Simulation summary

formula	space group	case	functional	remark	maximum zone-center phonon frequency (no LO-TO splitting) [cm-1]	measured
AlGaIn2O6	P-6m2	-	MACE-MPA-0 (machine-learned potential)	without LO-TO splitting	685	-
spinel Al$_2$CdSe$_4$	-	-	GGA-PBE	without LO-TO splitting	354	-
NbTaK$_2$O$_6$	P4/mmm, tetragonal	-1.2% uniaxial deformation along [001]	PET-OMat-S (machine-learned potential)	without LO-TO splitting	836	-
CuAl	R$\bar{3}$m, rhombohedral	+2.4% axial strain along [0001] at fixed cross-section	PW91	without LO-TO splitting	277	-
GeSe	-	freestanding sheet	PET-OMAD-S (machine-learned potential)	without LO-TO splitting	229	-
InAu$_2$	P6$_3$/mmc, hexagonal	-	PW91	without LO-TO splitting	149	-
Li2SnWS6	R3	-	PET-OMat-S (machine-learned potential)	without LO-TO splitting	419	-
HfSSe	P$\bar{3}$m1, trigonal	at p = 8 GPa	PBE+D3(BJ)	without LO-TO splitting	352	-
beta-PbO$_2$	-	-3% uniaxial deformation along [001]	r²SCAN	without LO-TO splitting	641	unstrained PbO2 (P42/mnm): highest zone-centre phonon 653 cm⁻¹ (Raman)
1T-SnSe$_2$	P$\bar{3}$m1, trigonal	-	PBEsol+D3(BJ)	without LO-TO splitting	245	-
Ti2VTa2C5	R-3m	-	PET-OMAD-S (machine-learned potential)	without LO-TO splitting	707	-
Au$_3$AgO$_2$	R$\bar{3}$m, rhombohedral	-	GGA-PBEsol	without LO-TO splitting	559	-
Sn$_2$CuPt	P$\bar{3}$m1, trigonal	-	GGA-PBEsol	without LO-TO splitting	225	-
B1 RbI	-	-	GGA-PBE	without LO-TO splitting	65	RbI (Fm-3m): highest zone-centre phonon 76 cm⁻¹ (film, far-infrared transmission)
GaIn$_2$BSb$_4$	R3m, rhombohedral	-	PET-OMat-S (machine-learned potential)	without LO-TO splitting	503	-
BiSbSeTe$_2$	P2$_1$/m, monoclinic	(010) biaxial strain, ε = +1.6%	SevenNet-0+D3(BJ) (machine-learned potential)	without LO-TO splitting	167	-